DFT (r2SCAN) gives a (1 0 0) slab of PbGe3O8 (Cmmm) an ionization potential of 7.7 eV. DFT (r2SCAN) gives KNaNbOF5 (Pna2_1) a density of 3.11 g/cm³, an energy above competing phases of 4 meV/atom and a cohesive energy of 4.97 eV/atom. r2SCAN+rVV10 gives the (01-16) surface of LiGaGeSi4As2 (P3m1) (remark: perhaps lowered by a distortion) a surface energy of 1.0 J/m2. DFT (r2SCAN) predicts that Ba2La2Nd2Mg3HfTa2O18 (P-1) (remark: 4f moments left out) has a magnetic moment of 0.0 μB/atom. DFT (r2SCAN) predicts that Na2W2O7 (Cmce) has a bulk modulus of 52 GPa. DFT (r2SCAN) predicts that a (1 1 0) slab of ordered Hf0.5Ti0.5O2 (Pbcn) has an ionization potential of 7.0 eV. Boltzmann equation in r2SCAN predicts that Lu2CrThO8 (P-42m) (temperature: 300) has a mean lattice thermal conductivity at 300 K by the Boltzmann equation in r2SCAN of 5.26 W/(m K), a lattice thermal conductivity in r2SCAN at 300 K in the worst direction of 2.56 W/(m K), a ratio of the lattice thermal conductivity in r2SCAN at 300 K in the best direction to that in the worst of 2.6, a mean width of the phonons, as a share of their frequency, in r2SCAN at 300 K of 2.7 % and a share of the lattice thermal conductivity that is tunnelling between modes at 300 K by the Boltzmann equation in r2SCAN of 7.21 %. r2SCAN+U predicts that Tl2CuO4 (I4_1/a) has a bulk modulus of 80 GPa. DFT (r2SCAN) predicts that alpha-NdB3O6 (remark: with a line 97% as strong at 1438 cm⁻¹) has a frequency of the strongest Raman line above 50 cm⁻¹ of 366 cm⁻¹. PBEsol+DMFT at 600 K with no U on the anions gives MgFe2PdO6 (R3) (double counting: following, bands: pbesol, kelvin: 600, wavelength: 633) a gap of the paramagnet in DMFT's optics of 0.9 eV, a reflectance at 633 nm by DMFT of 16 %, an absorption coefficient at 633 nm by DMFT of 17.6 per μm, a photon energy at which an insulator's absorption reaches 5 per μm by DMFT of 0.9 eV and a solar absorptance of a 200 nm film by DMFT of 85 %. Experimentally, NH4Cl (cubic, Pm-3m) has a formation enthalpy of -315.4 kJ/mol (293 K). rev-vdW-DF2 gives NH4Cl (R3m) a formation energy of -0.6 eV/atom. r2SCAN+D4 gives Bi2AlTe3 (P-3m1) a density of 6.52 g/cm³ and an energy above competing phases of 81 meV/atom. In the lab, NdOCl (P4/nmm) shows a band gap of 4.57 eV (nanostructure). hybrid DFT (HSE06) predicts that NdOCl (P4/nmm) (remark: 4f levels left out) has a calculated least direct gap of 6.00 eV and a calculated band gap with spin-orbit coupling of 5.95 eV. Boltzmann equation in r2SCAN+rVV10 predicts that Si2TeS (P21) (temperature: 300) has a mean lattice thermal conductivity at 300 K by the Boltzmann equation in r2SCAN of 8.04 W/(m K), a lattice thermal conductivity in its worst direction at 300 K by the Boltzmann equation in r2SCAN of 1.03 W/(m K), a ratio of the best direction's lattice thermal conductivity to the worst's at 300 K by the Boltzmann equation in r2SCAN of 12.98, a mean width of the phonons, as a share of their frequency, at 300 K by the Boltzmann equation in r2SCAN of 0.93 % and a share of the lattice thermal conductivity that is tunnelling between modes at 300 K by the Boltzmann equation in r2SCAN of 0.79 %. r2SCAN with the gap of VASP's r2SCAN, with independent particles predicts that MgPdF6 (P312) (gap: own, wavelength: 250, period: 100, width: 30, height: 150) has a film's refractive index n at 250 nm of 2.24 and a film's extinction coefficient k at 250 nm of 0.84. DFT (r2SCAN) predicts that PaCoGe (F-43m) (temperature: 300) has a lattice thermal conductivity along c at 300 K by the Boltzmann equation in r2SCAN of 2.07 W/(m K).